Calculated properties

| Crystal | Space group | Case | expt. | Method | Remark | Cell volume per atom [Å^3/atom] |
|---|---|---|---|---|---|---|
| Ta2Nb3Ag | Cmmm | - | - | GGA-PBEsol | - | 17.4 |
| trigonal Al4NP2As | P3m1 | - | - | r²SCAN | - | 18.3 |
| ZrFe2Ge | Fm-3m | - | - | SevenNet-0 (machine-learned potential) | - | 13.9 |
| cubic ordered NiSi0.5Ge0.5 | Fm-3m | under 8 GPa | - | MACE-MPA-0 (machine-learned potential) | - | 11.6 |
| Sb3Se4 | R-3m | - | - | LDA | - | 26.4 |
| orthorhombic Al2SSe2 | Immm | - | - | PET-OMat-S (machine-learned potential) | - | 20.3 |
| rhombohedral In2AgAu2Pd3 | R3m | - | - | r²SCAN | - | 17.1 |
| rhombohedral In4Cu2Ag | R-3m | - | - | GGA-PBEsol | - | 20.3 |
| monoclinic BiAlO3 | C2/m | ε_biax = +1% in the (001) plane | - | r²SCAN | - | 12.3 |
| tetragonal ordered Sc2Al0.5In0.5Si2 | P4/m | - | - | mBEEF | - | 17.9 |
| cubic In7Te | Fm-3m | under uniaxial strain of +1.6% in the [111] direction | - | r²SCAN | doubtful: the k-mesh, or the interpolation on it, may be too coarse | 28.0 |
| trigonal IrAgS2 | P-3m1 | - | - | vdW-DF-cx | - | 17.4 |
| trigonal Ni3Nb2Si4 | P-3m1 | - | - | MACE-MPA-0 (machine-learned potential) | - | 14.6 |
| hexagonal Laves phase Co3Mn2Ge | - | ε_biax = -1.5% in the (11-20) plane | - | HSE | - | 13.2 |
| HfO2 | Pa-3 | - | HfO2 (P21/c): volume 11.53 Å³/atom (diffraction) | GGA-PBEsol | doubtful: two programs disagree under PBEsol | 11.2 |
| hexagonal Au4PtSr | P-6m2 | - | - | TM | - | 20.3 |